Computed values

Crystal; Space group; System; Functional; Result; lab value
Al3NO3; R-3m; -; PET-OMAD-S (machine-learned potential); average volume per atom 9.2 Å^3/atom; -
tetragonal Au3Bi2Ge; #139; -; DFT (r2SCAN); average volume per atom 23.6 Å^3/atom; -
CuCdZn5Se7; R3m; -; TASK; average DOS within approximately ±0.4 eV of the Fermi level 0.215 states/eV per atom; -
monoclinic SrO2 (strontium dioxide); #15; under 10 GPa; vdW-DF; average volume per atom 13.6 Å^3/atom; SrO2 (I4/mmm) at ambient pressure: volume 13.76 Å³/atom (diffraction)